At the r2SCAN+D3(BJ)-ATM level, the (010) surface of Zr2O (Pnnm) (8.5 Å film) shows a workfunction of 3.80 eV. At the DFT (PBEsol) level, the (110) facet of Hf5Te4 (#87) (22.5 Å thin film) shows a surface energy σ of 0.63 J/m2. At the DD-PBE0 level, Mg2CdZn2Se5 (I-4m2) shows a calculated largest gap near E_F of 2.623 eV and a calculated energy gap between occupied and unoccupied states of 2.623 eV. According to DFT (r2SCAN), the (100) facet of BaAu2Sn2 (#129) (4.8 Å thin film) has a surface energy σ of 0.60 J/m2. According to PBEsol+DMFT, the (010) facet of YScFe2CGe2 (#8) (7.7 Å thin film) has a calculated band gap of 0.00 eV. At the MN15 level, RbInSe2 (C2/m) shows a calculated band gap of 2.86 eV. At the DFT (PBEsol) level, the (001) facet of Mo3Al2C (#213) (3.4 Å thin film) shows a DOS within ~0.2 eV of E_F of 0.851 states/eV per atom. At the DFT (r2SCAN) level, Cu3NiO4 (#69) shows a calculated band gap of 0.00 eV. At the DFT (r2SCAN) level, I substituting for Se in BeZnSe2 (P-4m2) (1 in 16) shows an a of 3.833 Å, a c lattice constant of 5.533 Å, a ⟨d⟩ from the doped site to its 4 NNs of 2.740 Å and a volume change per atom of 2.292 %. According to PET-OMat-S (machine-learned potential), neutral lithium in an interstitial position in Ba2HfSe4 (#11) (28-atom cell, chemical potentials of the pure elements) has a ΔE_f of -0.85 eV. At the vdW-DF2 level, the (10-10) surface of V2Fe3Si (P63/mmc) (12.0 Å film) (remark: doubtful) shows a workfunction of 4.87 eV. According to DFT (r2SCAN), gold substituting for zinc (site 2 of 2) in black zinc diphosphide (sublattice concentration 1/16) has a calculated largest gap near E_F of 0.938 eV and a calculated energy gap between occupied and unoccupied states of 0.000 eV. When undoped ZnP2 (beta, monoclinic, P21/c) is measured, the band gap is 1.6 eV (exciton optical spectroscopy).